DFT results

Q: What does r2SCAN meta-GGA give for TmZn2 [Imma]?
A: The volume is 18.8 Å³ per atom.
As measured, TmZn2 (Imma) has a volume of 19.50 Å³/atom (diffraction).

Task: estimate the r2SCAN meta-GGA result for the TiGe11N16(10-1) surface [Pm] (remark: may be polar).
Answer: surface energy γ 1.90 J/m2

Task: estimate the r2SCAN meta-GGA result for Zn4CrSn3P16O48 [P1].
Answer: shear modulus μ 20 GPa and E-modulus 51 GPa

Q: What does r2SCAN meta-GGA give for KAuTe [P63/mmc]?
A: The shear modulus μ is 16 GPa and the E-modulus is 41 GPa.

Q: What does r2SCAN meta-GGA give for the La2NiCoO6(10-14) surface [R-3]?
A: The VBM depth below vacuum is 5.13 eV.

Task: estimate the r2SCAN meta-GGA result for Mg18Zn8FeO27 [C2/m].
Answer: compression modulus 174 GPa

Task: estimate the r2SCAN+rVV10 result for a neutral Te vacancy in Ca5Sb2Te2 [C2/m].
Answer: change in net magnetic moment per vacancy 2 Bohr magnetons

Task: estimate the r2SCAN meta-GGA result for the Ag2Au2In(010) surface [C2/c].
Answer: work function 4.53 eV

Task: estimate the r2SCAN+rVV10 result for Zr3AsTe3 [Cm].
Answer: E_form -1.08 eV atom⁻¹

Task: estimate the r2SCAN meta-GGA result for Sc5Te3 [Pnma].
Answer: volume 23.0 Å³ per atom

Q: What does r2SCAN meta-GGA give for the Cr5Ge3C(0001) surface [P63/mcm]?
A: The adsorption energy E_ads of S at the r2SCAN level is -1.37 eV.

Task: estimate the the study of a defect (r2SCAN, against HSE06's band edges) result for vanadium on the aluminum site in Rh2O3(II)-type Al2O3.
Answer: energy of formation of the defect with the Fermi energy at the gap centre, in the growth limit that favours it 1.01 eV

Task: estimate the GGA-PBEsol result for the (201) surface of LuPt2Si [Pnma].
Answer: surface energy γ 1.73 J/m2

Q: What does r2SCAN+rVV10 give for the (001) surface of Pb23MgO24 [Amm2]?
A: The surface energy γ is 0.19 J/m2.

Q: What does r2SCAN meta-GGA give for La5Mo2O12 [C2/m]?
A: The crystallographic density D_x is 6.16 g cm⁻³, the formation energy ΔE_cp relative to the most competing phases is -13 meV per atom and the energy of cohesion is 6.68 eV atom⁻¹.

Task: estimate the r2SCAN meta-GGA result for the EuYIn(10-12) surface [P63/mmc].
Answer: N2 adsorption energy ΔE_ads in the molecular state from r2SCAN -2.80 eV